In2O3 (C2/m), uniaxially strained by +3% along [100] by DFT (r2SCAN) (remark: without LO-TO splitting) -> highest phonon wavenumber at q = 0 (without LO–TO splitting) 633 cm-1 [expt.: unstrained In2O3 (cubic bixbyite, Ia-3): highest zone-centre phonon = 636.2 cm⁻¹ (single crystal, 10 K, Raman spectroscopy)]
BaLu2O4 (Cmcm) by DFT-PBEsol (remark: without LO-TO splitting) -> highest phonon wavenumber at q = 0 (without LO–TO splitting) 590 cm-1
InGaAl3Sb5 (Imm2) by DFT (r2SCAN) (remark: without LO-TO splitting) -> highest phonon wavenumber at q = 0 (without LO–TO splitting) 335 cm-1
Ga3AlAs2Sb2 (R3m), uniaxially strained by -1% along [1-100] by DFT-PBEsol (remark: without LO-TO splitting) -> highest phonon wavenumber at q = 0 (without LO–TO splitting) 356 cm-1
Na2ScInBr6 (R3) by DFT (r2SCAN) (remark: without LO-TO splitting) -> highest phonon wavenumber at q = 0 (without LO–TO splitting) 231 cm-1
TiIr2 (Cmmm) by DFT-PBEsol (remark: without LO-TO splitting) -> highest phonon wavenumber at q = 0 (without LO–TO splitting) 312 cm-1
In5AlAs6 (P3m1), -0.75% uniaxial strain along [1-100] by DFT-PBEsol (remark: without LO-TO splitting) -> highest phonon wavenumber at q = 0 (without LO–TO splitting) 344 cm-1
ordered TiTe0.75Se0.25 (C2) by PET-OMat-S (machine-learned potential) (remark: without LO-TO splitting) -> highest phonon wavenumber at q = 0 (without LO–TO splitting) 271 cm-1